Computed values

We ran HSE06 on Ca₂LaGeS₄Cl₃ [Cmc2₁, no. 36] and found that its theoretical energy band gap is 3.57 eV.

When defect chalcopyrite HgAl₂S₄ is calculated with HSE06, the theoretical energy band gap is 3.22 eV.

We ran HSE06 on NaAgP₆O₁₆ [P1, no. 1] and found that its theoretical energy band gap is 4.80 eV.

When AgIn₈GaAl₆O₂₄ [P3m1, no. 156] is calculated with r2SCANh, the theoretical energy band gap is 1.35 eV.

We ran DD-RSH-CAM with spin-orbit coupling on CsAlTe₂ [I-42d, no. 122] and found that its theoretical energy band gap is 3.40 eV.

We ran HSE06 on RbTlPdI₄ [P4/mmm, no. 123] and found that its theoretical energy band gap is 1.58 eV.

When CaLaAl₃O₇ [P2₁, no. 4] is calculated with DD-r2SCANH with spin-orbit coupling, the theoretical energy band gap is 7.67 eV.

We ran HSE06 on BaCa(O₂)₂ [P4/mbm, no. 127] and found that its theoretical energy band gap is 3.61 eV.

When Ca3Y2GeS4 [Cm] is calculated with HSE06, the theoretical energy band gap is 0.69 eV.

We ran HSE06 on TiSn₂O₄ [P4₂/mbc, no. 135] and found that its theoretical energy band gap is 1.96 eV. When it is measured, the optical gap is 1.5 eV (roughly, the onset of the photovoltage, at an unstated temperature, by surface photovoltage spectroscopy, on a powder).

We ran HSE06 on Ag₂TiTeO₆ [R3, no. 146] and found that its theoretical energy band gap is 2.45 eV.

We ran r2SCAN+rVV10 on KGd₃O₂NI₃ [C2/m, no. 12] and found that its theoretical energy band gap is 2.45 eV.

When KNaGa₂O₄ [Pc, no. 7] is calculated with HSE06, the theoretical energy band gap is 4.62 eV.

We ran HSE06 on K2ZrO2(O2) [Pbcn] and found that its theoretical energy band gap is 5.57 eV.

We ran r2SCAN+rVV10 on K₂VTe₃O₁₂ [R-3m, no. 166] and found that its theoretical energy band gap is 0.57 eV.

We ran HSE06 on MgSnF4 [Pnna] and found that its theoretical energy band gap is 3.94 eV.

When Sr19In13 [P4/m] is calculated with r2SCAN, the theoretical energy band gap is 0.00 eV.

When KBa2O(PO4) [I4/mcm] is calculated with HSE06, the theoretical energy band gap is 4.48 eV.

We ran r2SCAN+D4 on LaBiSb [Cmcm, no. 63] and found that its theoretical energy band gap is 0.00 eV.

When K₃Ca₁₂Bi₄Se₃I₃Br₆ [Pm-3n, no. 223] is calculated with HSE06, the theoretical energy band gap is 2.26 eV.

We ran HSE06 on FeGaSiO₅ [Pnma, no. 62] and found that its theoretical energy band gap is 3.95 eV.

When Na₂HI [P4/nmm, no. 129] is calculated with HSE06, the theoretical energy band gap is 5.00 eV.

We ran HSE06 on Mn2TiO5 [C2/c] and found that its theoretical energy band gap is 2.15 eV.

When NaF₂ [Pnnm, no. 58] is calculated with r2SCAN+rVV10, the theoretical energy band gap is 2.36 eV.

We ran HSE06 on SiBAsO6 [C2] and found that its theoretical energy band gap is 6.48 eV.

When WRu2Ir [Ama2] is calculated with r2SCAN, the theoretical energy band gap is 0.00 eV.

We ran HSE06 on K2ZnSiSe4 [I-42m] and found that its theoretical energy band gap is 3.42 eV.

We ran r2SCAN+rVV10 on Na₃Li(SO₄)₂ [P-1, no. 2] and found that its theoretical energy band gap is 6.21 eV.

We ran HSE06 on Zn₉In(CN₂)₁₀ [P1, no. 1] and found that its theoretical energy band gap is 3.19 eV.

When Ba₈Sr₇Hg(O₂)₁₆ [P1, no. 1] is calculated with DD-r2SCANH with spin-orbit coupling, the theoretical energy band gap is 4.87 eV.

When Ba₂AgO₃ [Cmcm, no. 63] is calculated with HSE06, the theoretical energy band gap is 2.01 eV.

When KBa₂IrO₆ [P2₁/c, no. 14] is calculated with HSE06, the theoretical energy band gap is 1.21 eV.